Simulation summary

monoclinic MoWPt4 (#12), +1.6% biaxial strain in the (100) plane, other dimensions held by DFT-r2SCAN => calculated bandgap energy 0.00 eV
orthorhombic MoPd (#51) by DFT-HSE06 => calculated bandgap energy 0.00 eV
monoclinic Sc2In2As3F3 (#5) by PET-MAD-S 1.6+D3(BJ) (machine-learned potential) => heat of formation -1.88 eV/atom
Hf4ZrTiS2Se10 (P1) by rev-vdW-DF2 => cell volume per atom 24.0 Å3/atom
Ag4NpO5 (I4/m) by DFT-PBEsol => density of states N(E) averaged over approximately EF ± 0.2 eV 0.233 states/eV per atom, Voigt–Reuss–Hill shear modulus 25.25 GPa, E_Hill 69.40 GPa, C11 107.0 GPa, C12 58.13 GPa, C13 83.66 GPa
TiZr2S5Se (Cm) by HSE06+D3 => calculated bandgap energy 1.23 eV
6R-TaS2 by rev-vdW-DF2 => cell volume per atom 19.0 Å3/atom [measured: TaS2 (Fmm2): volume = 35.06 Å³/atom (diffraction)]
tetragonal Mn2Au3 (#139) by MACE-MPA-0 (machine-learned potential) => incompressibility 114 GPa